Computed values

monoclinic In<sub>5</sub>Ge (space group P2/m, monoclinic) by r2SCAN -> mean atomic volume 25 Å^3/atom
CsMg2Cd2As3 (space group Pmmm) by r2SCAN -> mean atomic volume 27 Å^3/atom
hexagonal Zr<sub>2</sub>NbC (space group P-6m2, hexagonal) by SevenNet-0 (machine-learned potential) -> mean atomic volume 18 Å^3/atom
vacancy-ordered double perovskite rubidium hexabromoplatinate(IV) by HSE06 -> mean atomic volume 34 Å^3/atom
Al4PAs2Sb (space group R3m), at 6 GPa by PET-OMAD-S (machine-learned potential) -> mean atomic volume 22 Å^3/atom
tetragonal FeCo<sub>2</sub>Pt (space group P4/mmm, tetragonal) by optB88-vdW -> mean atomic volume 12 Å^3/atom
Li7O2Cl3 (space group I4/mmm), at 3 GPa by PBEsol -> mean atomic volume 12 Å^3/atom
monoclinic Ag<sub>2</sub>Al<sub>5</sub> (space group C2/m, monoclinic) by HSE06 -> mean atomic volume 17 Å^3/atom
trigonal Na<sub>2</sub>PdC<sub>2</sub> (space group P-3m1, trigonal), -2.4% uniaxial strain along [0001] by LDA -> mean atomic volume 17 Å^3/atom
tetragonal VMo (space group P4/nmm, tetragonal), 4 + 4 superlattice by PET-OMAD-S (machine-learned potential) -> mean atomic volume 14 Å^3/atom
monoclinic ordered SrGa<sub>1.5</sub>Al<sub>0.5</sub> (space group Cm, monoclinic) by PET-MAD-S 1.6 (machine-learned potential) -> mean atomic volume 24 Å^3/atom
orthorhombic Ga<sub>3</sub>AlP<sub>3</sub>N (space group Pmm2, orthorhombic) by WC -> mean atomic volume 18 Å^3/atom
tetragonal Zn<sub>5</sub>Cu<sub>4</sub> (space group I4/mmm, tetragonal), at 8 GPa by r2SCAN+D3(BJ) -> mean atomic volume 12 Å^3/atom
PdAl2 (space group Fm-3m), +3.6% biaxial strain in the (001) plane by LDA -> mean atomic volume 17 Å^3/atom
monoclinic Mg<sub>5</sub>Y (space group P2/m, monoclinic) by MACE-MPA-0 (machine-learned potential) -> mean atomic volume 25 Å^3/atom
trigonal Ga<sub>4</sub>N<sub>3</sub>As (space group P3m1, trigonal) by LDA -> mean atomic volume 14 Å^3/atom
tetragonal Cu<sub>2</sub>CdI<sub>4</sub> (space group I-42m, tetragonal) by PET-MAD-S 1.6 (machine-learned potential) -> mean atomic volume 33 Å^3/atom
trigonal Ag<sub>2</sub>CuAl<sub>3</sub> (space group P-3m1, trigonal) by r2SCAN -> mean atomic volume 15 Å^3/atom
SrFe2Sb2 (space group P-3m1) by HSE06 (remark: doubtful: it relaxed to a cell whose proportions differ from the given one's by over 8%) -> mean atomic volume 26 Å^3/atom
tetragonal AgCuBi<sub>2</sub>Se<sub>4</sub> (space group I-4, tetragonal), at 4 GPa by PET-OMAD-S+D3(BJ) (machine-learned potential) -> mean atomic volume 26 Å^3/atom
orthorhombic Cu<sub>2</sub>HgGeSe<sub>2</sub>Te<sub>2</sub> (space group Fmm2, orthorhombic), +1.6% biaxial strain in the (010) plane by PET-OMAD-S (machine-learned potential) -> mean atomic volume 26 Å^3/atom
Ti3Mo2 (space group R-3m) by PBEsol -> mean atomic volume 16 Å^3/atom
trigonal ordered Sn<sub>0.25</sub>Ge<sub>0.125</sub>Si<sub>0.625</sub> (space group P3m1, trigonal), +1.6% biaxial strain in the (0001) plane by GFN1-xTB (tight binding) -> mean atomic volume 25 Å^3/atom
NbVO5 (space group P4/nmm), at 3 GPa by r2SCAN -> mean atomic volume 13 Å^3/atom
TaN (space group P-62m) by HISS -> mean atomic volume 11 Å^3/atom [observed: volume = 11.34 Å³/atom (diffraction)]
orthorhombic TiMo<sub>2</sub>Ru (space group Immm, orthorhombic) by HSE12s -> mean atomic volume 15 Å^3/atom
Ta2Cu2Si2AsP (space group P4mm) by HSE06 -> mean atomic volume 15 Å^3/atom
ramsdellite titania (space group Pnma, orthorhombic), +2.4% biaxial strain in the (100) plane by PBEsol+U -> mean atomic volume 12 Å^3/atom [observed: unstrained TiO2 (Pnma): volume = 11.43 Å³/atom (diffraction)]
orthorhombic ordered AlAs<sub>0.6</sub>Sb<sub>0.4</sub> (space group Imm2, orthorhombic), +2% biaxial strain in the (001) plane by PET-MAD-S 1.6 (machine-learned potential) -> mean atomic volume 26 Å^3/atom
MoPt2-type VPt<sub>2</sub>, +2% biaxial strain in the (001) plane by MEAM (force field) -> mean atomic volume 15 Å^3/atom [observed: unstrained VPt2 (Immm): volume = 14.39 Å³/atom (diffraction)]
cubic TaNb<sub>6</sub>Ag (space group Pm-3, cubic) by r2SCAN+SOC -> mean atomic volume 18 Å^3/atom
tetragonal In<sub>4</sub>GaAs<sub>4</sub>Sb (space group I-4m2, tetragonal), +0.75% biaxial strain in the (001) plane by PET-OMAD-S (machine-learned potential) -> mean atomic volume 28 Å^3/atom